First-principles data

trigonal MgLaCuP₂ [No. 156] was studied in LDA (remark: doubtful), where its ε∞ (isotropic average) equals 14.66 and its long-wavelength refractive index n∞ averaged over polarisation directions equals 3.829. 1T-PdSe₂ was studied in LDA (remark: without LO-TO splitting), where its top zone-centre optical mode equals 232 cm⁻¹. Measurements on PdSe2 (orthorhombic puckered pentagonal layered, Pbca) find a highest zone-centre phonon of 271.5 cm⁻¹ (300 K, Raman). Within LDA, CoN [F-43m] (-4.5% uniaxial strain along [110]) is found to have a frequency of the lowest Γ-point optical mode (negative values denote imaginary frequencies) of 649.6 cm⁻¹. Within LDA, monoclinic In₂GaAlSbP₃ [No. 6] (remark: doubtful: it includes the strain energy of another functional's geometry) is found to have a formation energy of -0.26 eV atom⁻¹. Within HSE12s, orthorhombic NiGe [Pnma] is found to have a volume of 13.1 Å3/atom. Measurements on it find a volume of 13.40 Å³/atom (diffraction). Within HSE06, orthorhombic K₂S [No. 62] is found to have a theoretical E_gap of 3.34 eV. tetragonal Rb₂Li₂SSe [No. 99] was studied in r2SCAN, where its volume equals 25.0 Å3/atom. trigonal HfTi₂SiC₄ [No. 156] was studied in PBEsol, where its stiffness matrix element C13 equals 134.3 GPa, its stiffness matrix element C33 equals 208.2 GPa, its stiffness matrix element C44 equals 49.83 GPa, its polycrystalline Poisson's ratio ν (Hill average) equals 0.352, its longitudinal wave speed cL in a polycrystal equals 6.588 km s⁻¹ and its polycrystalline shear wave velocity equals 3.147 km s⁻¹. Within PET-MAD-S 1.6 (machine-learned potential), Cd2OTe [P3m1] (at 1 GPa) is found to have a volume of 23.6 Å3/atom. trigonal YSc₃In₂N₆ [No. 156] was studied in PET-OMat-S (machine-learned potential), where its volume equals 12.5 Å3/atom. Within vdW-DF2, tetragonal YInSc₂Te₂ [No. 99] is found to have a DOS within ~0.4 eV of EF of 0.981 states/eV per atom. Within PET-OMat-S (machine-learned potential), monoclinic Y₄GaPS₂ [No. 10] is found to have a volume of 22.7 Å3/atom. Within HSE06, cubic LiTiPtIn [No. 216] is found to have an electron band mass of 2.20 m_e. VMo3 [Fm-3m] was studied in LDA, where its incompressibility equals 275 GPa. trigonal GaB₂P₂Sb [No. 156] was studied in HISS, where its volume equals 16.3 Å3/atom. tetragonal SrMgZn [No. 129] was studied in PET-OMAD-S (machine-learned potential), where its incompressibility equals 28 GPa. L12 Ni3Fe [Pm-3m] (+2.4% biaxial strain in the (001) plane) was studied in PBEsol, where its DOS within ~0.2 eV of EF equals 0.759 states/eV per atom, its mean Fermi velocity ⟨vF⟩ equals 2.913 10⁵ m/s, its spin polarization near EF equals -58.50 %, its largest local magnetic moment (spin contribution) equals 2.896 μB, its E_strain equals 10.00 meV atom⁻¹ and its mean in-plane stress (negative in compression) equals 5.883 GPa. Experimentally, unstrained Ni3Fe (Pm-3m) has an ordered moment of 2.97 μB (for Fe, neutron diffraction). orthorhombic LiYLuF₇ [No. 38] was studied in PBEsol (remark: doubtful), where its harmonic mean of the directional hole effective masses equals 3.192 m_e. Within HSE06, cubic V₄FeW₃ [No. 229] (+3.6% shear, axes [110] and [001]) is found to have a theoretical E_gap of 0.00 eV. GeAsSe [Pnna] (-1.5% biaxial strain in the (001) plane) was studied in PET-MAD-S 1.6+D3(BJ) (machine-learned potential), where its frequency of the lowest Γ-point optical mode (negative values denote imaginary frequencies) equals 22.33 cm⁻¹. half-Heusler HfNiPb was studied in PET-OMat-S (machine-learned potential) (remark: without LO-TO splitting), where its top zone-centre optical mode equals 204 cm⁻¹. Within r2SCAN, LaNiSb [F-43m] (remark: without LO-TO splitting) is found to have a top zone-centre optical mode of 162 cm⁻¹. Within PBEsol, Co9Cu2Pd [Immm] is found to have a volume of 11.0 Å3/atom. Within r2SCAN, monoclinic Lu₄Pt₄AlGa [No. 12] is found to have a mean bond length at the Al site for 4-fold coordination of 2.551 Å and a mean bond length at the Ga site for 4-fold coordination of 2.611 Å.